First-principles data

compound & space group & system & theory & remark & magnetization M [μB/atom] & lab value \\
\hline
rhombohedral Ni3SO6 & R3 & (0001) in-plane biaxial strain of -0.75% & DFT-PBE & not the ground state & 0.60 & - \\
tetragonal NiCo2Fe3 & P4/mmm & uniaxial [001] strain of +3%, laterally clamped & DFT (LDA) & - & 1.98 & - \\
BaEuSi4 & P-3m1 & - & PBE+D4+U & - & 1.17 & - \\
Mn3AlC & Pm-3m & - & DFT-PBE & - & 0.78 & net moment = 0.72 μB/atom (extrapolated to 0 K, from the saturation magnetisation, on an induction-melted alloy) \\
rhombohedral Mn4MgS6 & R-3 & (0001) in-plane biaxial strain of -1.2% & DFT-PBEsol & - & 0.03 & - \\
tetragonal Ni4Cr2Ti2Si7 & I4/mmm & - & DFT-PBE & - & 0.00 & - \\
Heusler AlFe2Mn & - & cell parameters taken from MnFe2Si & DFT-PBEsol & - & 0.50 & unstrained AlFe2Mn (Fm-3m): saturation moment per atom = 0.395 μB (magnetization) \\
orthorhombic dicobalt germanide & Pnma & - & DFT-PBEsol & - & 0.25 & - \\
tetragonal MnLiAs & P4/nmm & - & DFT-PBE & - & 0.51 & - \\
monoclinic GaFeCs2S4 & C2 & (001) in-plane biaxial strain of +3% & DFT (r2SCAN) & - & 0.00 & - \\
hexagonal yttrium nickel manganite & P-6m2 & - & DFT (r2SCAN) & - & 0.42 & Y2NiMnO6 (P21/c): saturation moment per atom = 0.485 μB (polycrystal, magnetisation at 5 K and 5 T) \\
orthorhombic Ni8CoFe2Mn & Pmm2 & (010) in-plane biaxial strain of +0.8% & DFT-PBEsol & - & 1.31 & - \\
rutile vanadium(IV) oxide & P4_2/mnm & ferromagnetic order & rSCAN & - & 0.33 & - \\
BiNiSbTe4 & - & two-dimensional structure & DFT-PBEsol & - & 0.00 & - \\
ordered VSe1.5Te0.5 & - & two-dimensional structure, -1.2% equibiaxial in-plane strain & DFT-PBE & - & 0.33 & - \\
RbLiFeO2 & C2/m & - & PBE+U & - & 0.00 & - \\
triclinic RuLaBa2O6 & P-1 & uniaxially strained by +2% along [100] & WC & - & 0.30 & - \\
EuNi2As2 & I4/mmm & - & DFT-PBE & - & 1.36 & - \\
tetragonal VTaSe5 & I4mm & - & DFT (LDA) & - & 0.00 & - \\
rhombohedral Cu2Ag2Co & R3m & (0001) in-plane biaxial strain of +1% & DFT-PBEsol & - & 0.32 & - \\
Mn3Ru3In2C2 & P4mm & +1.2% shear strain between [001] and [110] & DFT-PBEsol & - & 0.70 & - \\
tetragonal CdMnO2 & P4/mmm & cell parameters taken from MgCdO2 & SCAN & - & 1.25 & - \\
MnSnNSb & P3m1 & - & RPBE & - & 0.75 & - \\
tetragonal VTiO4 & I-4m2 & initial symmetry I-4m2 & SCAN & - & 0.17 & - \\